| crystal | space group | case | functional | result | measured |
|---|---|---|---|---|---|
| B1 PbSe | - | +3.6% uniaxial strain along [001] | r²SCAN | reciprocal of the direction-averaged inverse hole effective mass 0.140 m_e; energy difference ΔE with respect to the unstrained lattice 12.70 meV/atom; σ (uniaxial, tension positive) 3.590 GPa | unstrained PbSe (Fm-3m): hole mass 0.34 m_e (300 K) |
| half-Heusler MgCuSn | - | - | PBEsol | length of lattice vector a 6.156 Å; mass density 5.881 g/cc; mean nearest-neighbour (NN) spacing 2.666 Å | a = 6.22 Å |
| wurtzite CdS | - | at 4.5 GPa | r²SCAN | me* 0.15 m_e | CdS (wurtzite, P63mc) at ambient pressure: electron mass 0.21 m_e (300 K) |
| cubic Cu | #225 | at 4.5 GPa | PW91 | mean atomic volume 11.7 Å^3/atom | Cu (Fm-3m) at ambient pressure: volume 11.81 Å³/atom (diffraction) |